Simulation summary

At the r2SCAN level, orthorhombic NiPt<sub>2</sub>B in Pnma shows an average volume per atom of 12 A^3/atom.
According to r2SCAN, orthorhombic FeNi<sub>5</sub>Pd<sub>12</sub> in Cmmm has an average volume per atom of 14 A^3/atom.
At the r2SCAN level, cubic Sr<sub>11</sub>In<sub>3</sub>Ga<sub>4</sub> in Fm-3m shows an average volume per atom of 36 A^3/atom.
According to r2SCAN, tetragonal Rh<sub>3</sub>Zn in I4/mmm has an average volume per atom of 14 A^3/atom.
At the r2SCAN level, tetragonal Ba<sub>2</sub>NiPt<sub>3</sub>Sb<sub>4</sub> in P-4m2 shows an average volume per atom of 24 A^3/atom.
At the r2SCAN level, orthorhombic LaFe<sub>2</sub>C<sub>3</sub> in Cmcm shows an average volume per atom of 13 A^3/atom.
According to r2SCAN+rVV10, Na2NpSnSe4 in P2/m has an average volume per atom of 26 A^3/atom.
According to r2SCAN, orthorhombic YFeC in Imma has an average volume per atom of 16 A^3/atom.
At the r2SCAN level, tetragonal V<sub>5</sub>RhPd<sub>4</sub> in P4/mmm shows an average volume per atom of 14 A^3/atom.
At the r2SCAN level, rhombohedral LaScAu<sub>4</sub>In<sub>2</sub> in R-3m shows an average volume per atom of 21 A^3/atom.
According to r2SCAN, Ta5AlSi2 in I4/mcm has an average volume per atom of 16 A^3/atom.
According to r2SCAN, tetragonal Na<sub>2</sub>Li<sub>2</sub>SeS in P4mm has an average volume per atom of 19 A^3/atom.
According to r2SCAN, monoclinic Eu<sub>5</sub>Cr<sub>2</sub>O<sub>12</sub> in C2/m has an average volume per atom of 13 A^3/atom.
According to r2SCAN+rVV10, tetragonal Ag<sub>4</sub>IBr<sub>3</sub> in I-42m has an average volume per atom of 31 A^3/atom.
At the r2SCAN+rVV10 level, monoclinic C<sub>5</sub>H<sub>3</sub>NOS in P2<sub>1</sub>/c shows an average volume per atom of 12 A^3/atom.
According to r2SCAN+rVV10, orthorhombic Cs<sub>2</sub>TlCl<sub>5</sub> in Pnma has an average volume per atom of 32 A^3/atom. In experiments on it, the volume is 32.49 Å³/atom (diffraction).